How well do first-principles methods describe zinc-blende InSb (F-43m)?

Shear modulus. Calculations give 19.99 GPa with PW91, 22.12 GPa with DFT (LDA), 17.44 GPa with rev-vdW-DF2, 19.48 GPa with DFT-PBE, 23.6 GPa with DFT-HSE06, 24.3 GPa with PBE0, 18.42 GPa with MS2, 21.4 GPa with AM05, 18.73 GPa with optB86b-vdW, 20.3 GPa with DFT-PBEsol, 20.32 GPa with PBEsol+D3(BJ), 22.91 GPa with r²SCAN+D3(BJ), 25.5 GPa with HSEsol and 11.9 GPa with SevenNet-l3i5 (machine-learned potential). In the lab it is 23 GPa (isotropic average) and 22.1 GPa (isotropic average of measured elastic constants).

C11. Calculations give 52.43 GPa with MACE-MPA-0 (machine-learned potential), 73.2 GPa with r²SCAN0, 56.5 GPa with MACE-MPA-0+D3(BJ) (machine-learned potential), 50.7 GPa with revPBE, 54.24 GPa with DFT-PBE, 49.41 GPa with SevenNet-l3i5 (machine-learned potential), 65.5 GPa with r²SCAN+D3, 39.31 GPa with vdW-DF2, 65.21 GPa with PBEsol+D3(BJ), 62.87 GPa with DFT-r2SCAN, 65.1 GPa with DFT-HSE06, 66 GPa with DFT (LDA), 57.7 GPa with B3LYP and 60.67 GPa with DFT-PBEsol. In the lab it is 69.18 GPa (zinc blende).

Thermal expansion at 300 K. Calculations give 5.991 10⁻⁶/K with DFT-r2SCAN, 0.214 10⁻⁶/K with PET-OMAD-S (machine-learned potential), 5.277 10⁻⁶/K with DFT-PBEsol and 5 10⁻⁶/K with r²SCAN+rVV10. Measurements give 5 10⁻⁶/K (cubic, single crystal, 300 K).